[r2SCAN meta-GGA] SrLa5In6 in Immm, orthorhombic: atomic volume = 31 Å³/atom
[r2SCAN meta-GGA] PbTi2O6 in Pbcn, orthorhombic: atomic volume = 11 Å³/atom
[r2SCAN meta-GGA] ScMn2SiC in Cmcm: atomic volume = 13 Å³/atom
[r2SCAN meta-GGA] Sr2MgWO6 in C2/m, monoclinic: atomic volume = 12 Å³/atom
[r2SCAN meta-GGA] orthorhombic PtSi in Pnma, orthorhombic, treated as non-magnetic: atomic volume = 15 Å³/atom; vs experimental value: PtSi (Pnma): volume 14.79 Å³/atom (diffraction)
[r2SCAN meta-GGA] Cs2CrF5 in P4/mmm, tetragonal: atomic volume = 22 Å³/atom
[r2SCAN+rVV10] NdSBr in P21/c, monoclinic: atomic volume = 28 Å³/atom; vs experimental value: volume 27.81 Å³/atom (diffraction)
[r2SCAN+rVV10] Hf2TiO6 in Pbcn, orthorhombic: atomic volume = 11 Å³/atom
[r2SCAN+rVV10] ordered MgTe0.75Se0.25 in Pmm2, orthorhombic: atomic volume = 31 Å³/atom
[HSE06 hybrid DFT] BaTa2O3(PO4)2 in R-3c, rhombohedral: atomic volume = 14 Å³/atom
[r2SCAN+U] Sr4Fe3O10 in I4/mmm, tetragonal: atomic volume = 12 Å³/atom
[r2SCAN meta-GGA] Bi3ScO6 in R-3, rhombohedral: atomic volume = 16 Å³/atom